Simulation summary

Ruddlesden-Popper Sr2TiO4 in I4/mmm, Ba substituting for Sr, 1 in 10 by HSE06 -> calculated largest gap near E<sub>F</sub> 3.507 eV, calculated E<sub>gap</sub> (HOMO-LUMO) 3.507 eV; vs experiment: undoped Sr2TiO4 (Ruddlesden-Popper n=1 layered perovskite, tetragonal, I4/mmm): band gap = 3.33 eV (powder, UV-Vis diffuse reflectance)
HfZn<sub>2</sub>O<sub>4</sub> in #74, neutral Hf-site vacancy, 28-atom cell by DD-r²SCANH -> calculated largest gap near E<sub>F</sub> 1.618 eV, calculated E<sub>gap</sub> (HOMO-LUMO) 0.000 eV, total magnetic moment per cell 4 μB, maximum atom-resolved spin moment 0.767 μB
tin(II) sulfide in #83, Se dopant on a S site (site 1 of 2), 1 in 16 by HSE12+SOC -> calculated largest gap near E<sub>F</sub> 0.944 eV, calculated E<sub>gap</sub> (HOMO-LUMO) 0.944 eV; vs experiment: undoped SnS (orthorhombic, Pnma): band gap = 1.07 eV (ceramic)
AgC4N3 in Ima2, B substituting for N (site 2 of 2), 5.56% B by GW (G0W0@r²SCAN) (remark: doubtful) -> calculated largest gap near E<sub>F</sub> 2.795 eV
Al<sub>3</sub>GaSb<sub>4</sub> in #25, neutral Ga on the Al site (site 1 of 2), 32-atom cell by DD-r²SCANH -> calculated largest gap near E<sub>F</sub> 1.407 eV, calculated E<sub>gap</sub> (HOMO-LUMO) 1.407 eV
AgSeF5 in Cc, Cl substituting for F (site 5 of 5), 5% Cl by r2SCAN -> calculated largest gap near E<sub>F</sub> 2.712 eV, calculated E<sub>gap</sub> (HOMO-LUMO) 2.712 eV
Re<sub>2</sub>K<sub>4</sub>OCl<sub>10</sub> in #69, W dopant on a Re site, 1 in 4 by HSE06 (remark: not the ground state; doubtful: the cells may be in different spin or electronic states, so their differences needn't come from the stated change) -> calculated largest gap near E<sub>F</sub> 0.871 eV, calculated E<sub>gap</sub> (HOMO-LUMO) 0.361 eV, maximum atom-resolved spin moment 1.302 μB
Ga<sub>7</sub>P<sub>3</sub>As<sub>2</sub>Sb<sub>2</sub> in #8, neutral Sb on the P site (site 2 of 3), 42-atom cell by HISS -> calculated largest gap near E<sub>F</sub> 0.537 eV, calculated E<sub>gap</sub> (HOMO-LUMO) 0.537 eV